Computed values

Calculations on Ca2Mn3O8 (C2/m) with derived from a Pourbaix diagram (r2SCAN+U, with tabulated energies of ions and oxides) yield a worst-case Pourbaix instability ΔG_pbx normalised per manganese atom (pH = 14, E = 0.6 to 1.5 V) of 0.44 eV. Calculations on Bi2Mn3O9 (I23) with derived from a Pourbaix diagram (r2SCAN+U, with tabulated energies of ions and oxides) yield a worst-case Pourbaix instability ΔG_pbx normalised per manganese atom (pH = 14, E = 0.6 to 1.5 V) of 1.23 eV. With derived from a Pourbaix diagram (r2SCAN, with tabulated energies of ions and oxides), we obtain for Cd2Mn3O8 (C2/m) (pH: 14) a worst-case Pourbaix instability ΔG_pbx normalised per manganese atom (pH = 14, E = 0.6 to 1.5 V) of 0.37 eV.